Computed values

Task: estimate the DFT-PBE result for the barium hafnium oxide BaHfO2 in R3m, no. 160.
Answer: Fermi velocity averaged over the Fermi surface 1.906 10⁵ m/s

Q: What does DFT-r2SCAN give for Si7C in P-43m, no. 215?
A: The density of states within about 0.2 eV of the Fermi energy is 0.035 states/eV per atom.

Q: What does PET-OMat-S (machine-learned potential) give for α-quartz silica (+1.2% biaxial strain in the (0001) plane)?
A: The E_strain is 1.069 meV/atom and the half-trace of the in-plane stress tensor (compression negative) is 1.061 GPa.

Task: estimate the PBE+U result for Y2Mn2N3Cl3 in P-6m2, no. 187 (remark: doubtful).
Answer: spin polarisation of the electronic states near the Fermi level 39.11 %

Q: What does DFT-r2SCAN give for the hafnium zirconium niobium nitride Hf2ZrNbN4 in Cmmm, no. 65 (-3% uniaxial strain along [001])?
A: The lattice parameter a is 6.470 angstrom, the unit-cell edge length b is 9.057 angstrom, the lattice parameter c is 3.095 angstrom, the crystallographic density D_x is 10.93 g/cm³, the mean nearest-neighbour (NN) spacing is 2.239 angstrom and the shortest center-to-vertex distance in the N coordination polyhedron is 2.239 angstrom.

Task: estimate the DFT-PBE result for rhombohedral lanthanum aluminate in R-3c, no. 167 (+1.5% uniaxial strain along [11-20]) (remark: doubtful).
Answer: hole effective mass (harmonic mean over directions) 1.579 m_e

Task: estimate the WC result for the cesium manganese phosphide CsMn2P2 in I4/mmm, no. 139 (remark: doubtful: the run may have ended in a false, metastable or unconverged electronic or spin state).
Answer: total magnetic moment per atom 0.7 μ_B/atom

Task: estimate the DFT-PBE result for the magnesium zinc telluride Mg3ZnTe4 in P-43m, no. 215 (-1% biaxial strain in the (111) plane).
Answer: hole effective mass (harmonic mean over directions) 0.350 m_e, E_strain 1.445 meV/atom and half-trace of the in-plane stress tensor (compression negative) -0.689 GPa

Task: estimate the DFT-PBE result for zinc thiochromite in Fd-3m, no. 227 (on the lattice of CdCr2S4).
Answer: hole effective mass (harmonic mean over directions) 2.749 m_e and maximum atom-resolved spin moment 2.773 μ_B

Task: estimate the DFT-PBEsol result for AlB2N2P in Imm2, no. 44 (remark: doubtful: the k-mesh, or the interpolation on it, may be too coarse).
Answer: lattice parameter a 2.558 angstrom

Task: estimate the DFT-PBEsol result for the Co-Pt-Cu compound CoPtCu in P3m1, no. 156.
Answer: crystallographic density D_x 13.96 g/cm³, mean nearest-neighbour (NN) spacing 2.525 angstrom, lattice parameter a 2.636 angstrom, lattice parameter c 6.276 angstrom and mean distance d_avg of the 12 nearest atoms from the Cu site 2.608 angstrom

Task: estimate the GFN1-xTB (tight binding) result for GeSi2N4 in P2_1/m, no. 11 (+2% uniaxial strain along [010]).
Answer: hole effective mass (harmonic mean over directions) 2.085 m_e, E_strain 4.291 meV/atom and stress along the uniaxial loading direction (positive for tension) 5.785 GPa

Task: estimate the PET-OMat-S (machine-learned potential) result for CuGeSeTe in P4/mmm, no. 123.
Answer: B_0 65 GPa

Task: estimate the PBEsol+D3(BJ) result for the potassium tin arsenide K2SnAs2 in Ibam, no. 72.
Answer: hole effective mass (harmonic mean over directions) 1.299 m_e

Task: estimate the PET-OMat-S (machine-learned potential) result for the silver indium germanide Ag2InGe in Fm-3m, no. 225.
Answer: softest optical mode frequency at q = 0 (negative if unstable) 54.74 1/cm

Task: estimate the DFT-PBE result for the K-Ni-Au-Pb compound K4NiAu6Pb2 in R-3m, no. 166.
Answer: lattice parameter a 7.018 angstrom and lattice parameter c 28.52 angstrom

Q: What does r2SCAN+rVV10 give for 1T-tantalum diselenide (-1% biaxial strain in the (0001) plane)?
A: The softest optical mode frequency at q = 0 (negative if unstable) is 151.5 1/cm.

Task: estimate the PET-OMAD-S+D3(BJ) (machine-learned potential) result for MoSeTe in P-3m1, no. 164 (+1% biaxial strain in the (0001) plane).
Answer: E_strain 2.399 meV/atom and half-trace of the in-plane stress tensor (compression negative) 1.840 GPa

Task: estimate the HSE06+D3(BJ) result for In4P2NSb in Cm, no. 8 (remark: doubtful: the step to a band edge, which was taken from another method's bands, may not hold here).
Answer: computed bandgap 0.0 eV

Q: What does PET-OMAD-S (machine-learned potential) give for Ge3Si3N8 in R3 (-1.5% uniaxial strain along [0001])?
A: The E_strain is 3.081 meV/atom and the stress along the uniaxial loading direction (positive for tension) is -6.472 GPa.

Q: What does DFT-PBEsol give for CrMnSeTe in P3m1, no. 156 (remark: doubtful: the run may have ended in a false, metastable or unconverged electronic or spin state)?
A: The volume per atom is 16 Å3/atom.

Task: estimate the DFT-PBEsol result for rhombohedral YOF in R-3m (+1.2% biaxial strain in the (0001) plane).
Answer: lattice parameter a 3.806 angstrom, lattice parameter c 18.53 angstrom, crystallographic density D_x 5.311 g/cm³, mean nearest-neighbour (NN) spacing 2.284 angstrom, shortest center-to-vertex distance in the F coordination polyhedron 2.388 angstrom and maximum first-shell bond length around fluorine 2.693 angstrom
In experiments on unstrained YOF (R-3m), a = 3.797, c = 18.89 Å (powder, X-ray diffraction). In experiments on unstrained YOF (rhombohedral, R-3m), the density is 5.23 g/cm³ (powder, X-ray density, X-ray diffraction).

Q: What does GFN1-xTB (tight binding) give for B3N2P in Imm2, no. 44 (+1.5% shear strain between [001] and [100])?
A: The E_strain is 1.434 meV/atom and the shear component of the stress tensor is 3.938 GPa.

Task: estimate the DFT (LDA) result for the titanium vanadium phosphide TiVP2 in Imm2, no. 44 (+0.8% biaxial strain in the (010) plane).
Answer: E_strain 1.246 meV/atom and half-trace of the in-plane stress tensor (compression negative) 1.822 GPa

Q: What does PET-OMat-S (machine-learned potential) give for defect chalcopyrite zinc gallium selenide (+0.75% shear strain between [110] and [001])?
A: The E_strain is 0.132 meV/atom and the shear component of the stress tensor is 0.235 GPa.

Q: What does PET-OMAD-S (machine-learned potential) give for a freestanding sheet of diphosphorus triselenide (-1% uniaxial strain in its plane, at right angles to a shortest lattice vector)?
A: The E_strain is 0.485 meV/atom and the σ_2D (uniaxial, tensile positive) is -0.299 N/m.

Q: What does rev-vdW-DF2 give for orthorhombic palladium disulfide (-1.5% biaxial strain in the (001) plane, other dimensions held)?
A: The mean nearest-neighbour (NN) spacing is 2.171 angstrom, the shortest center-to-vertex distance in the S coordination polyhedron is 2.096 angstrom and the maximum first-shell bond length around sulfur is 2.335 angstrom.

Q: What does GFN1-xTB (tight binding) give for In5P3As2 in R3m, no. 160 (remark: without LO-TO splitting)?
A: The highest Γ-point phonon frequency is 345 1/cm.

Q: What does DFT-PBEsol give for the gallium aluminum oxide Ga3AlO6 in Cm, no. 8?
A: The average electron effective mass is 0.27 m_e.

Q: What does DFT-PBEsol give for γ-triphosphorus pentanitride (at 2 GPa)?
A: The lattice parameter a is 2.613 angstrom, the unit-cell edge length b is 12.83 angstrom, the lattice parameter c is 4.368 angstrom, the crystallographic density D_x is 3.694 g/cm³, the mean nearest-neighbour (NN) spacing is 1.664 angstrom and the shortest center-to-vertex distance in the P coordination polyhedron is 1.581 angstrom.
Experiment gives P3N5 (Imm2) a = 2.617 Å (powder, synchrotron XRD, on the paper's own axes). Experiment gives P3N5 (γ, Imm2) at ambient pressure a density of 3.65 g/cm³.

Q: What does DFT-PBEsol give for Cd4SeTe3 in P-4m2, no. 115?
A: The crystallographic density D_x is 5.794 g/cm³, the mean nearest-neighbour (NN) spacing is 2.753 angstrom, the lattice parameter a is 4.535 angstrom and the mean distance d_avg of the 4 nearest atoms from the Cd site is 2.769 angstrom.

Q: What does MACE-MPA-0 (machine-learned potential) give for SnPTe3 in P2_1/c, no. 14 (remark: without LO-TO splitting)?
A: The highest Γ-point phonon frequency is 371 1/cm.